DFT results

Crystal; Symmetry; System; Functional; Remark; Calculated band gap [eV]; experiment
MgZnO2; P-4m2, No. 115; at 20 GPa; DD-r2SCANH; -; 5.33; Mg0.5Zn0.5O (alloy): band gap 4.5 eV (film)
COS; R3m, No. 160; at 3 GPa; r2SCANh; -; 5.50; -
Zr2SiGeO8; I-4m2, No. 119; -; HSE06; -; 6.47; -
Sr2ZnSeO6; Fm-3m, No. 225; -; PBEsol; doubtful: the gap is so narrow that the bands may be crossed or inverted; 0.05; -
Cs2Rb2Au2HCl; P2/m, No. 10; -; AM05; -; 2.08; -
PbHfO3; R3m, No. 160; -2.25% biaxial strain in the (0001) plane, other dimensions held; HSE06; -; 4.07; unstrained PbHfO3 (perovskite, Pbam): band gap 3.4 eV (optical measurement)
Mg5S2SeTe2; Cm, No. 8; -; PBEsol+D3(BJ); -; 2.05; -
β-WSnO4; -; -; ωB97X; -; 9.53; band gap 2.7 eV (β, approximate)
La2Al2S; C2/m; -; HSE06; -; 0.00; -
Cu2ZnGeTeS3; Cm; -; HSE06; -; 1.21; -
Cs2RbAlF6; Fm-3m, No. 225; -; vdW-DF; -; 6.63; -
AgTl3P2Se2; P-4m2; on the lattice of AgIn3P2Se2; SOGGA11-X; doubtful: the run may have ended in a false, metastable or unconverged electronic or spin state; 0.75; -
ferroelectric LiNbO3; R3c, No. 161; -; DD-r2SCANH; -; 5.71; band gap 4.0 eV (approximate)
wurtzite ZnSe; -; at 2 GPa; PBE0; -; 3.12; ZnSe (wurtzite, P63mc) at ambient pressure: band gap 2.83 eV
weberite-type La3TaO7; -; -1% uniaxial strain along [010]; r2SCAN+SOC; -; 3.92; unstrained La3TaO7 (orthorhombic weberite, Cmcm): band gap 4.6 eV
Ba4SbICl4; Cm, No. 8; +1.5% uniaxial strain along [010], other dimensions held; HSE06; -; 2.35; -
PbPO2Br; I4mm; -; HSE12s; -; 1.44; -
Ti2SSeTe2; P3m1, No. 156; -; rVV10; -; 0.00; -
La2Mn4Al3GaC2; I4mm, No. 107; -; PBEsol; -; 0.00; -
Ag2ZnGeS2Se2; Fmm2, No. 42; -; B1WC; -; 1.03; -
Ba3BeN2O; P4/mmm, No. 123; -; HISS+SOC; -; 1.64; -
PoTe3Se8; P2/m, No. 10; -; HSE06+D3(BJ); -; 0.54; -
Y3Ag2In; P4/mmm, No. 123; -; SOGGA; -; 0.00; -
Na2CdI4; Cmmm, No. 65; -; LDA; -; 2.21; -